Calculated properties

Crystal & Space group & Case & expt. & Method & Result \\
\hline
Ba2Au & Amm2 & - & - & DFT (r2SCAN) & volume per atom 44.5 Å³ per atom \\
Pd1 Pt3 & No. 139 & at the lattice parameters of PdCu₃ & - & hybrid DFT (HSE06) & computed electronic band gap 0.00 eV \\
Al4 V3 & No. 71 & - & - & MS-PBEl & near-Fermi-level density of states (DOS, window half-width ≈ 0.2 eV) 0.738 states/eV per atom \\
H1 La1 Se1 Te1 & No. 6 & - & - & rev-vdW-DF2 & formation energy -1.04 eV/atom \\
Ti3RuCN3 & P4mm & - & - & HISS & near-Fermi-level density of states (DOS, window half-width ≈ 0.2 eV) 0.147 states/eV per atom \\
Na2HfTeO6 & R-3 & - & - & HISS+SOC & computed direct gap Eg,dir 6.356 eV \\
In & I4/mmm & +2% uniaxial strain along [001] & unstrained In (I4/mmm): volume = 25.49 Å³/atom (diffraction) & BLYP & volume per atom 31.8 Å³ per atom \\
Cd1 Cu1 Mg1 Se4 Zn1 & No. 82 & at 6 GPa & - & DFT (LDA) & near-Fermi-level density of states (DOS, window half-width ≈ 0.2 eV) 0.508 states/eV per atom \\